First-principles data

According to DFT (r2SCAN), Sc₂TaVAl₂As₂ (#6) has a computed electronic band gap of 0.0 eV.

According to DFT (PBEsol), NbVO₄ (#109) (ε_[001] = -3%, uniaxial) has a net magnetic moment μ of 0.3 μB per atom.

According to DFT (PBE), Al₄As₃PO₁₆ (#82) has an average electron effective mass of 0.66 m0.

According to PBE+U, double perovskite La₂IrFeO₆ has a net magnetic moment μ of 0.5 μB per atom.

According to DFT (PBEsol), NaAuSe (P4/nmm) has a lowest ω_opt(Γ) (< 0 if imaginary) of -91.79 1/cm.

At the DFT (PBEsol) level, CrMnB8 (C2/m) shows a net magnetic moment μ of 0.1 μB per atom.

According to PET-OMAD-S+D3(BJ) (machine-learned potential), CdZnSe2 (R3m) has an average volume per atom of 24 Å^3/atom.

At the GFN1-xTB (tight binding) level, InGaN₂ (#156) (P3m1 ordering, 12% unlike pairs) shows an average volume per atom of 15 Å^3/atom.

According to DFT (r2SCAN), CsCl-type LaZn has a cell length a of 3.754 Å, a theoretical density of 6.413 g cm⁻³ and a mean nearest-neighbor separation of 3.251 Å. Measurements on it find a = 3.759 Å (CsCl type, 298 K).

According to DFT (PBE), Ge-I has an average volume per atom of 24 Å^3/atom. Experiment gives Ge (Fd-3m) a volume of 22.63 Å³/atom (298 K, diffraction).

At the AM05 level, FeCo₂Sn₃ (#65) shows an E_f of -0.1 eV per atom.

According to BLYP, Ti₂NbVN₄ (#160) ((10-10)-plane biaxial strain: +1.5%) has a DOS near E_F (about ±0.2 eV) of 0.530 states/eV per atom.

According to SevenNet-l3i5+D3(BJ) (machine-learned potential), BaSrZrSnO₆ (#216) ((001)-plane biaxial strain: +2.4%) has an average volume per atom of 15 Å^3/atom.

At the DFT (PBEsol) level, CeGa2 (P6/mmm) (remark: doubtful) shows a DOS at E_F of 2.034 states/eV per atom and a mean carrier speed at the Fermi energy of 0.973 10⁵ m/s.

According to PBE+D3(BJ), MoReSe₄ (#164) has a theoretical density of 8.531 g cm⁻³, a mean nearest-neighbor separation of 2.521 Å, a cell length a of 3.265 Å, a c lattice constant of 25.22 Å and an avg. NN distance at the Se site (3 neighbors) of 2.524 Å.

At the DFT (PBEsol) level, Zr3Nb3CN5 (Cm) shows a theoretical density of 7.837 g cm⁻³, a mean nearest-neighbor separation of 2.195 Å, a cell length a of 12.15 Å, a unit-cell parameter b of 3.086 Å, a c lattice constant of 7.595 Å and a conventional-cell β of 109.3 °.